crystal, symmetry, system, experimental value, functional, remark, result
Ru2YGeP, I4mm, -, -, PBEsol+DMFT, -, largest screened d-shell local moment in the paramagnetic phase 0.071 Bohr magnetons; largest instantaneous d-shell magnetic moment 1.441 Bohr magnetons; m*/m_band 1.070
Pt2SSe3, Cm, under an applied pressure of 6 GPa, -, r²SCAN+D3(BJ), -, atomic volume 18.2 Å³/atom
Sc3Sn, P63/mmc, -, -, PBEsol, without LO-TO splitting, highest phonon wavenumber at q = 0 (without LO–TO splitting) 252 cm-1
3R-MoSe2, R3m, [1-100] axis strained uniaxially by +1%, -, rVV10, -, ΔE vs. the undeformed cell 0.947 meV per atom; longitudinal stress in uniaxial tension (+) or compression (−) 1.420 GPa
FrPdO2, Cmcm, -, -, HSE06, -, formation enthalpy -0.70 eV/atom
GaIn2PdIr2, I4mm, -, -, MS0, -, atomic volume 15.8 Å³/atom
ScO2, P-1, "+3% [001] uniaxial strain, lateral dimensions fixed", -, WC, -, computed E_g 0.00 eV
Sn3Pb7, C2/m, (001) plane strained biaxially by +2%, -, r2SCAN, without LO-TO splitting, highest phonon wavenumber at q = 0 (without LO–TO splitting) 75 cm-1
PdRuHf2, P4/mmm, -, -, LDA, -, average DOS within approximately ±0.2 eV of the Fermi level 0.709 states/eV per atom; mean carrier speed at the Fermi energy 4.717 10⁵ m/s
MoSTe, R3m, -1% biaxial strain in the (0001) plane, -, rev-vdW-DF2, -, atomic volume 20.9 Å³/atom
BSi2P, I-42d, -, -, HLE17, doubtful, m_e* 0.37 m_0
SnTaTiSe6, P3m1, -, -, rVV10, -, lowest optical phonon frequency at Γ (imaginary shown as negative) 19.24 cm-1
Hf2ZrS2Se4, C2/m, -, -, rVV10, -, direction-averaged hole mass m_h (harmonic mean) 0.512 m_0
GeCO2Cl, C2/m, cell parameters taken from PbCO2Cl, -, r2SCAN, -, "lowest optical phonon frequency at Γ (imaginary shown as negative) 51.38 cm-1; relative permittivity ε_r (electronic contribution, averaged over directions) 3.473; static refractive index n(0) averaged over directions 1.863"
perovskite FeSrO3, -, (110) plane strained biaxially by -3%, "unstrained FeSrO3 (Pm-3m): saturation moment per atom = 0.7 μB (in a saturating field, 4 K, pulsed-field magnetization along [111])", LDA+SOC, -, magnetic moment per atom 0.67 μ_B/atom
MgSi, Cmcm, -, -, r2SCAN, -, mass per unit volume 2.341 g/cm³; mean nearest-neighbour distance 2.569 Å; lattice constant a 4.090 Å; b-axis lattice constant 9.971 Å; c-axis length 3.645 Å; average distance from the Mg site to its 7 nearest neighbors 2.873 Å